## hexagonal Pd2Si, -0.75% uniaxial strain along [11-20]
LDA results
mean atomic volume: 13.5 Å3/atom
expt.: unstrained Pd2Si (P-62m): volume 13.94 Å³/atom (diffraction)

## monoclinic Sc6Zn6SnPb2 (C2/m), at 6 GPa
PBEsol results
mean atomic volume: 17.8 Å3/atom

## monoclinic TiWO4 (C2/m)
SevenNet-0 (machine-learned potential) results
mean atomic volume: 13.6 Å3/atom

## orthorhombic Au2CdGeTe4 (Amm2)
MACE-MPA-0 (machine-learned potential) results
mean atomic volume: 33.3 Å3/atom

## orthorhombic Cu2ScInS4 (P2221)
r²SCAN results
mean atomic volume: 21.1 Å3/atom

## triclinic C6H12N4O8Si (P-1)
MACE-MPA-0+D3(BJ) (machine-learned potential) results
remark: doubtful: it relaxed to a cell whose proportions differ from the given one's by over 8%
mean atomic volume: 10.9 Å3/atom
expt.: volume 10.42 Å³/atom (173 K, diffraction)

## tetragonal HfFeAuSi2 (I-4m2)
PBEsol results
mean atomic volume: 14.7 Å3/atom

## monoclinic Zn4SSe3 (Pc)
HSE06 results
mean atomic volume: 22.3 Å3/atom